r2SCAN run on Sr3Lu4O9 (space group R3) finished: volume per atom = 15.3 Å³ per atom
r²SCAN+rVV10 run on Cu2Ga2Se3S (space group C2) finished: volume per atom = 20.7 Å³ per atom
HSE06 run on Cu2Ta4O11 (space group C2/c) finished: volume per atom = 12.2 Å³ per atom
r2SCAN run on WMo3 (space group Fm-3m) finished: volume per atom = 15.7 Å³ per atom
r2SCAN run on NbMnSi (space group P-62m) finished: volume per atom = 14.4 Å³ per atom [experiment: volume = 14.07 Å³/atom (diffraction)]
r²SCAN+rVV10 run on La2BiN (space group P4/nmm) finished: volume per atom = 27.5 Å³ per atom
optB86b-vdW run on Hf3Si2 (space group P4/mbm) finished: volume per atom = 17.8 Å³ per atom
r2SCAN run on Sc2ZnS (space group Cmcm) finished: volume per atom = 18.5 Å³ per atom
r²SCAN+U run on BiFe(BO3)2 (space group R-3) finished: volume per atom = 10.8 Å³ per atom
r2SCAN run on BaNi10P6 (space group Cmce) finished: volume per atom = 13.2 Å³ per atom
r2SCAN run on Sc4Ru7Ge6 (space group Im-3m) finished: volume per atom = 15.7 Å³ per atom
r2SCAN run on InCr3Re2Se8 (space group R-3m) finished: volume per atom = 21.9 Å³ per atom
r2SCAN run on YGaN2 (space group Pna21) finished: volume per atom = 14.3 Å³ per atom
HSE06 run on Ba4Ta2O9 (space group C2/c) finished: volume per atom = 16.7 Å³ per atom [experiment: Ba4Ta2O9 (P63/m): volume = 17.83 Å³/atom (diffraction)]
r2SCAN run on Sc4AsTe3 (space group P63/mmc) finished: volume per atom = 24.2 Å³ per atom
r2SCAN run on Y5Ge3 (space group P63/mcm) finished: volume per atom = 25.2 Å³ per atom